| compound | space group | system | method | remark | result | observed |
|---|---|---|---|---|---|---|
| alpha-GeTe | - | +1.5% equibiaxial strain in (0001) | DFT (PBEsol) | - | E_strained − E_unstrained 3.478 meV atom⁻¹; average in-plane stress (σ_xx + σ_yy)/2 (tensile > 0) 1.440 GPa | - |
| GeAs2S2Te2 | No. 119 | - | PET-OMat-S (machine-learned potential) | - | formation energy 0.13 eV/atom | - |
| InAlNSb | No. 8 | +2% equibiaxial strain in (010) | DFT (PBEsol) | doubtful: the k-mesh, or the interpolation on it, may be too coarse | E_strained − E_unstrained 3.369 meV atom⁻¹; average in-plane stress (σ_xx + σ_yy)/2 (tensile > 0) 1.299 GPa | - |
| ordered MgS0.5Se0.5 | No. 166 | - | DFT (PBEsol) | - | a 3.757 angstrom; lattice constant c 36.82 angstrom; ρ 3.533 g cm⁻³; mean nearest-neighbour distance 2.648 angstrom | - |
| Pr2CdTiO6 | No. 225 | - | PET-OMat-S (machine-learned potential) | without LO-TO splitting | highest Γ-point phonon frequency 814 cm⁻¹ | - |
| WMo2S4Se2 | No. 156 | under uniaxial strain of +0.75% in the [1-100] direction | GFN1-xTB (tight binding) | doubtful: it relaxed to a cell whose proportions differ from the given one's by over 8% | conduction-band effective mass 0.83 mₑ | - |
| ordered WReS0.5Se3.5 | No. 156 | - | MS2 | doubtful: it includes the strain energy of another functional's geometry | formation energy -0.33 eV/atom | - |
| HfO2 | No. 152 | - | SevenNet-l3i5 (machine-learned potential) | - | atomic volume 25.1 A^3/atom | HfO2 (P21/c): volume 11.53 Å³/atom (diffraction) |
| BiAsO4 | No. 65 | - | MACE-MPA-0 (machine-learned potential) | - | atomic volume 13.3 A^3/atom | BiAsO4 (P21/c): volume 13.35 Å³/atom (diffraction) |
| ordered Mg0.5Zn0.5Al2Se4 | No. 216 | - | DFT (PBEsol) | - | a 10.65 angstrom; ρ 4.565 g cm⁻³; mean nearest-neighbour distance 2.507 angstrom | - |
| Li2HfO3 | No. 12 | - | AM05 | - | calculated smallest valence-to-conduction band gap at the same k-point 4.616 eV | - |
| W2MoS4Se2 | P3m1 | -1% uniaxial strain along [0001] | DFT-LDA | - | calculated bandgap energy 0.60 eV | - |
| Zn3MoN4 | No. 4 | - | DFT (PBEsol) | - | hole conductivity effective mass (directional harmonic mean) 0.761 mₑ; energy relative to the Pmn21 ordering 147.1 meV atom⁻¹ | - |
| CuPt-ordered GaP0.5As0.5 | - | under uniaxial strain of -1% in the [11-20] direction | PET-OMAD-S (machine-learned potential) | - | E_strained − E_unstrained 0.796 meV atom⁻¹; uniaxial tensile stress (negative in compression) -1.149 GPa | - |
| Co3S4 | Fd-3m | - | DFT (r2SCAN) | - | calculated bandgap energy 0.00 eV | - |
| K2CoNiF6 | P4/mmm | - | DFT (PBEsol) | doubtful: a missing or small moment may come from starting with too little spin, or none | atomic volume 12.2 A^3/atom | - |